Experimentally, unstrained AgAlS2 (P3m1) has a volume of 18.14 Å³/atom (diffraction). When AgAlS2 in P3m1 (+0.5% uniaxial strain along [11-20]) is calculated with AM05, the volume is 18.0 Å³/atom.

We ran DFT-r2SCAN on Sn₃Ge₂Si₃ in P3m1, trigonal (P = 1 GPa) and found that its volume is 25.5 Å³/atom.

When Co₄IrNiAl₂ in Cmmm, orthorhombic is calculated with DFT-PBEsol, the volume is 11.4 Å³/atom.

We ran DFT-r2SCAN on Cs₂YbBrCl₃ in Cmmm, orthorhombic and found that its volume is 35.9 Å³/atom.

Experimentally, CuO (C2/c) has a volume of 10.13 Å³/atom (diffraction). We ran DFT-PBEsol on CuO in P4₂/mmc, tetragonal and found that its volume is 10.7 Å³/atom.

When SrAuP in P6₃/mmc, hexagonal is calculated with vdW-DF3-opt2, the volume is 22.9 Å³/atom.

When CeFeGe₂ in Cmcm, orthorhombic is calculated with HSE12s (remark: doubtful: it relaxed to a cell whose proportions differ from the given one's by over 8%), the volume is 17.7 Å³/atom.

Measurements on Ni (Fm-3m) find a volume of 10.94 Å³/atom (diffraction). We ran DFT-PBEsol on Ni in Fm-3m and found that its volume is 10.4 Å³/atom.

When LaMoN₃ in P2₁/m, monoclinic ((001) plane strained biaxially by +2%) is calculated with DFT-r2SCAN, the volume is 17.1 Å³/atom.

We ran DFT-r2SCAN on BaOsFeO₆ in P312, trigonal and found that its volume is 14.3 Å³/atom.

We ran DFT-r2SCAN on Co7Pd in P-6m2 and found that its volume is 11.3 Å³/atom.

We ran DFT-PBEsol on Hf₃Ga₅ in Pmmm, orthorhombic and found that its volume is 17.2 Å³/atom.